Benchmark for CsNH2SO3 (P21/c)

Volume. Measurements give 14.83 Å³/atom (298 K, diffraction). Calculations give 14.81 Å³/atom with DFT-r2SCAN.